DFT results

According to r2SCAN meta-GGA, Ba2N2(CN2) (C2/m) has a magnetic moment of 0.0 μ_B/atom.
According to r2SCAN meta-GGA, CsSrTaO4 (P4/nmm) has a crystallographic density D_x of 6.67 g/cm^3, an energy above the convex hull of competing phases of 11 meV atom⁻¹ and an E_coh per atom of 6.08 eV/atom.
At the r²SCAN+U level, LiV4O8 (P1) shows a max. atomic moment of 1.39 μ_B, a saturation magnetic polarisation J_s of 0.47 T and an energy gain of the FM state over the most stable alternative spin configuration of 24 meV per magnetic atom.
At the r2SCAN meta-GGA level, TcOF2 (Cc) shows a ΔE_f of -2.1 eV/atom.
According to DFT (PBE), Ba(BF4)F (Pmn21) has a ΔE_f of -3.4 eV/atom.
At the r²SCAN+U level, KCoCl4 (I4_1/a) shows a ΔE_f of -1.2 eV/atom.
According to r2SCAN meta-GGA, Cs2CuAuO2 (Imm2) has a ΔE_f of -1.0 eV/atom.
According to DFT (PBE), Zr6RuRhCu (I4cm) has a crystallographic density D_x of 7.66 g/cm^3, an energy above the convex hull of competing phases of 18 meV atom⁻¹, an E_coh per atom of 6.27 eV/atom and a total density of states (TDOS) at E_F of 1.26 per eV per atom.
According to r2SCAN meta-GGA, K2VO(O2)2F (Pnma) has a ΔE_f of -1.9 eV/atom.
At the PBEsol+DMFT at 600 K, paramagnetic level, Tl2CoBr4 (P2_1/m) shows a largest equal-time local moment ⟨m_z²⟩^(1/2) from dynamical mean-field theory (DMFT) of 2.88 μ_B, a largest screened local moment along one axis from paramagnetic DMFT of 2.9 μ_B and a paramagnetic DFT+DMFT gap of 3.0 eV.
At the r²SCAN+rVV10 level, VSI (P21/m) shows a volume per atom of 26 Å³/atom.
At the an independent-particle absorption spectrum (r²SCAN+D4, shifted to HSE06's gap) level, Y2Cu2SeS3 (P-1) (gap: HSE06, wavelength: 589, thickness: 500) shows a computed absorption onset relative to the band gap of 0.07 eV, a variation of the optical absorption onset with polarisation of 0.63 eV, an α at λ = 589 nm of 2.17 per μm, a theoretical maximum solar cell efficiency for a film 500 nm thick of 21.5 %, a refractive index n (λ = 589 nm) of 3.24 and a birefringence Δn at 589 nm of 0.235.
According to r2SCAN meta-GGA, Li2NiBr4 (Cmmm) has a volume per atom of 22 Å³/atom.
At the r2SCAN meta-GGA level, ScTiFe3Al (P6_3mc) shows a magnetic moment of 0.6 μ_B/atom.
At the DFT (PBEsol) level, Cs3Ag2O4 (Cmcm) (compare: mixture) shows a V_0 (PBEsol) of 22.23 Å³/atom, a PBEsol formation energy of -0.836 eV/atom and a maximum atomic moment m_max at the PBEsol level of 0.32 μ_B.
At the r2SCAN meta-GGA level, TaFeB (P-62m) (remark: the magnetic order is undecided) shows a magnetic moment of 0.0 μ_B/atom.
According to r²SCAN+U, Li3Fe5Mo2O10 (P-1) has a computed band gap E_g of 1.0 eV.
According to r2SCAN meta-GGA, Na4SeS (P4/mmm) has a volume per atom of 24 Å³/atom.
At the r²SCAN+U level, LiMnWCl6 (R3) (remark: the magnetic order is undecided) shows a magnetic moment of 0.2 μ_B/atom.
According to r²SCAN+rVV10, TaWSe4 (Pm) has a ΔE_f of -0.8 eV/atom.
At the r²SCAN+U level, Cr2VO6 (C2/m) shows a ΔE_f of -2.2 eV/atom.
At the r²SCAN+rVV10 level, Cs2ReCl2F4 (C2/m) shows a computed band gap E_g of 2.1 eV.
According to r2SCAN meta-GGA, ZnPtF6 (R-3) has a computed band gap E_g of 2.7 eV.
Experimentally, Li2S (Fm-3m) has a volume of 15.62 Å³/atom (diffraction). According to r²SCAN+rVV10, antifluorite lithium sulfide (Fm-3m) has a volume per atom of 15 Å³/atom.